Computed values

Crystal  Space group  Method  Remark  Result  experiment
PbMg2O4  Imma  r2SCAN  -  ε_∞ (r2SCAN) 3.83  -
BaF2(111) deposited on RbF(100)  -  r2SCAN+rVV10 with HSE06 band edges  -  band offset VBM(BaF2) − VBM(RbF) -0.398 eV; band offset CBM(BaF2) − CBM(RbF) 0.695 eV  -
CrB-type tantalum monoboride  -  r2SCAN  -  formation energy from the elements -0.88 eV/atom  -
C2/c BiO2(100) on R-3c Ga2O3(01-12)  -  r2SCAN+rVV10 with HSE06 band edges  -  band offset VBM(BiO2) − VBM(Ga2O3) 0.473 eV; band offset CBM(BiO2) − CBM(Ga2O3) -1.85 eV  -
Na5Mg6Zn4Al5S20  Pc  r2SCAN  -  formation energy from the elements -1.38 eV/atom  -
CdO  Fm-3m  PBEsol  -  V/N 12.9 Å^3/atom  volume 12.94 Å³/atom (diffraction)
Tl/In2AsP(001) metal-semiconductor junction  -  r2SCAN  -  interfacial energy 0.654 J m⁻²  -
Er3Si5 on Cd2SeTe(001)  -  r2SCAN with HSE06 band edges  this method failed a lab check: a barrier's change between two contacts on one III–V crystal; this method failed a lab check: a barrier's change between two nitrides or other such compounds on Si or Ge; 4f levels left out  Schottky barrier to the conduction band -0.473 eV; Schottky barrier to the valence band 1.57 eV  -
hexagonal GaN(10-10) deposited on GdVO4(110)  -  r2SCAN+rVV10 with HSE06 band edges  4f levels left out  band offset VBM(GaN) − VBM(GdVO4) 1.41 eV; band offset CBM(GaN) − CBM(GdVO4) 0.154 eV  -
WSSe monolayer (Se side down) supported on TiS2  -  r2SCAN+rVV10  -  unrelaxed work of adhesion 0.297 J m⁻²; interlayer distance 3.38 Å; work function Φ of the contact 5.94 eV; change in vacuum level upon adsorption of the 2D material 0.0202 eV  -
Bi3Se4(0001)/BaF2(111) interface, coincidence cell 2  -  r2SCAN+rVV10  this method failed a lab check: work of separation  work of separation per unit area 0.215 J m⁻²  -
SrTiO3(110) deposited on SrCN2(01-12)  -  r2SCAN+rVV10 with HSE06 band edges  -  band offset VBM(SrTiO3) − VBM(SrCN2) -0.526 eV; band offset CBM(SrTiO3) − CBM(SrCN2) -1.60 eV  -
Sc2NbWC3H  R3m  r2SCAN  -  V/N 11.4 Å^3/atom  -
Cmc21 Si2N2O(010) on I-42d SiO2(101)  -  r2SCAN+rVV10 with HSE06 band edges  -  band offset CBM(Si2N2O) − CBM(SiO2) 0.497 eV  -
VB2(10-11) contact to Bi2GeO5(110)  -  r2SCAN+rVV10 with HSE06 band edges  this method failed a lab check: a barrier's change between two metals on one substrate  Schottky barrier to the conduction band 1.20 eV; Schottky barrier to the valence band 2.33 eV  -
bilayer with Mo0.75W0.25Te2 on top of ZrS2  -  HSE06 with r2SCAN's spin-orbit shift  unreliable, as it has next to no gap  computed energy gap of ZrS2 1.98 eV; computed energy gap of Mo0.75W0.25Te2 1.33 eV  -